Computed values

Crystal, Space group, System, Functional, Remark, Result, expt.
Al2B4N5Sb, Cm, -, DFT-r2SCAN, doubtful: it includes the strain energy of another functional's geometry, formation enthalpy -0.5 eV/atom, -
Ni5Pt, "Pmmm, orthorhombic", -2% uniaxial strain along [001], MEAM (force field), -, mean atomic volume 12 Å³/atom, -
AlGa3InN8Y3, "Pm, monoclinic", +2% uniaxial strain along [001], DFT-PBE, -, lattice constant a 5.965 Å; lattice parameter b 3.465 Å; cell parameter along the c axis 11.30 Å; ρ_calc 5.188 g cm⁻³; ⟨d_NN⟩ 2.035 Å; shortest In–neighbor distance in the first coordination shell 2.137 Å, -
B4 MgO, -, -, PBE+D3(BJ)-ATM, -, calculated bandgap energy 3.4 eV, MgO (Fm-3m): band gap 7.8 eV (direct)
MoP3TaW, "Amm2, orthorhombic", -, rVV10, -, formation enthalpy -0.5 eV/atom, -
cinnabar-type HgTe, -, -, DFT (LDA), -, mean atomic volume 29 Å³/atom, HgTe (F-43m): volume 33.70 Å³/atom (diffraction)
FeTe, -, 2D form, DFT-PBE, -, lowest ω_opt(Γ) (< 0 if imaginary) 85.49 cm-1, -
AlC6Ta8Ti, "P-6m2, hexagonal", -, RPBE, -, DOS within ~0.4 eV of E_F 0.453 states/eV per atom; degree of spin polarisation around E_F 4.64 %; largest local magnetic moment (spin contribution) 0.345 μB, -
PbSn4Te5, "I4/mmm, tetragonal", -, DFT-PBEsol, -, ρ_calc 6.934 g cm⁻³; ⟨d_NN⟩ 3.142 Å; lattice constant a 4.471 Å; cell parameter along the c axis 31.62 Å; ⟨d⟩ from the Te site to its 6 NNs 3.162 Å, -
InN6Sc5, "C2/m, monoclinic", "+1.6% biaxial strain in the (001) plane, other dimensions held", DFT-PBE, -, calculated bandgap energy 0.7 eV, -
CoFe2Sc3Sn3, "P-62m, hexagonal", -, DFT-PBE, -, lattice constant a 7.339 Å; cell parameter along the c axis 3.489 Å, -
HfO4W, "P21, monoclinic", -, DFT-PBE, -, calculated bandgap energy 0.0 eV, -
Co2NiSi6, "P-3m1, trigonal", -3.6% biaxial strain in the (0001) plane, GFN1-xTB (tight binding), -, lowest ω_opt(Γ) (< 0 if imaginary) 72.32 cm-1, -
zinc blende AsIn, "F-43m, cubic", +1.5% uniaxial strain along [111], PBE0, -, calculated bandgap energy 0.4 eV, "unstrained AsIn (zinc blende, F-43m): band gap 0.42 eV"
As3BiSe2Te4, "Imm2, orthorhombic", -, revPBE, -, formation enthalpy 0.1 eV/atom, -
L12 Ni3Ti, "Pm-3m, cubic", -, SevenNet-0 (machine-learned potential), -, mean atomic volume 12 Å³/atom, Ni3Ti (P63/mmc): volume 11.67 Å³/atom (diffraction)
Ba2O4Sn, "I4/mmm, tetragonal", -, DFT-PBE, without LO-TO splitting, top zone-centre optical mode 554 cm-1, -
TaTi2NiSi4, Pm, -, PET-OMat-S (machine-learned potential), without LO-TO splitting, top zone-centre optical mode 455 cm-1, -
L12-ordered Fe3Pt, -, -1% biaxial strain in the (001) plane, DFT-PBE, without LO-TO splitting, top zone-centre optical mode 274 cm-1, -
Al2BN3, -, "2D form, -1% biaxial strain in its plane", DFT-PBEsol, -, calculated bandgap energy 3.4 eV, -
AsIn2P, "P3m1, trigonal", -, PBE+D3, -, mean atomic volume 28 Å³/atom, -
bismuthinite (Bi2S3), Pnma, -, DFT-PBE, -, mean atomic volume 27 Å³/atom, volume 25.11 Å³/atom (diffraction)
Co3O12Sn4Sr, "Im-3, cubic", -, DFT-r2SCAN, -, net magnetic moment μ 0.1 Bohr magnetons per atom, -
Cu3In, "P-3m1, trigonal", on the lattice of Ag3In, DFT-PBEsol, -, DOS within ~0.2 eV of E_F 0.351 states/eV per atom, -
CdF8Mg3, "Cmmm, orthorhombic", +1.5% uniaxial strain along [100], PET-OMAD-S (machine-learned potential), -, elastic strain energy 1.271 meV per atom; applied uniaxial stress (σ > 0 for tension) 2.232 GPa, -
FeSi-type RuSi, -, -, GW (G₀W₀@PBEsol), "doubtful: the step to a band edge, which was taken from another method's bands, may not hold here", calculated smallest valence-to-conduction band gap at the same k-point 0.396 eV, band gap 0.26 eV (electrical transport)
Br2Sr, "Fm-3m, cubic", on the lattice of SrCl2, DFT-r2SCAN, -, bulk modulus B 63 GPa, -
spinel Sn3N4, Fd-3m, -, mBJ, -, calculated smallest valence-to-conduction band gap at the same k-point 1.430 eV, "band gap 1.6 eV (powder, soft X-ray absorption and emission spectroscopy)"
C6Ta5V, "Pmmm, orthorhombic", -, r2SCAN+rVV10, doubtful: it includes the strain energy of another functional's geometry, formation enthalpy -0.7 eV/atom, -
AlBi2Cl2Nb, "P2/m, monoclinic", -, PBE+D3(BJ), -, ⟨d⟩ from the Bi site to its 3 NNs 2.930 Å, -
GePd4Si3, "Pm, monoclinic", -, revPBE, -, DOS within ~0.2 eV of E_F 0.280 states/eV per atom, -
Cu2GaAlO4, P2/m, on the lattice of Cu2InAlO4, DFT-PBEsol, doubtful, mean clamped-ion dielectric constant 5.563; orientationally averaged refractive index in the long-wavelength limit 2.359, -